DFT results

PET-OMAD-S (machine-learned potential) run on tetragonal MgAu2SiSe4 (I-42m) finished: formation energy = -0.34 eV/atom
EAM (force field) run on tetragonal TiPt6Pd (P4/mmm) (remark: without LO-TO splitting) finished: ω_max(Γ) = 249 cm⁻¹
LDA (VWN) run on Ba2Sc2O5 (P4/mmm) finished: calculated smallest direct gap = 1.496 eV
DFT (PBEsol) run on Cd2Pb2SSe2Te (Amm2) finished: formation energy = -0.34 eV/atom
r²SCAN+rVV10 run on tetragonal ScNbMoGa (P4mm) finished: mean atomic volume = 17.5 Å^3/atom
PET-OMat-S (machine-learned potential) run on cubic TiCrNiAl (F-43m) finished: K_0 = 143 GPa
PBEsol+D3(BJ) run on MgZn2Cl6 (C2/m) finished: CBM effective mass = 0.80 mₑ
DFT (PBEsol) run on MgZnO2 (P4/nmm), -1.5% uniaxial strain along [100] (remark: without LO-TO splitting) finished: ω_max(Γ) = 563 cm⁻¹
HSE06 hybrid DFT run on tetragonal Ba2AgCu (P4/mmm) (remark: doubtful: it includes the strain energy of another functional's geometry) finished: formation energy = -0.08 eV/atom
HSE06 hybrid DFT run on In3GaAl3P7 (R3m) finished: calculated smallest direct gap = 1.847 eV
r²SCAN+rVV10 run on orthorhombic Ca2AuNi2 (Immm), in the Ca2RhNi2 lattice finished: near-Fermi-level density of states (DOS, window half-width ≈ 0.2 eV) = 0.526 states/eV per atom
DFT (PBEsol) run on 2H-SiC (P63mc), [11-20] axis strained uniaxially by +0.5% (remark: without LO-TO splitting) finished: ω_max(Γ) = 827 cm⁻¹; vs experiment: unstrained SiC (3-layer polytype, F-43m): highest zone-centre phonon 795 cm⁻¹ (Raman)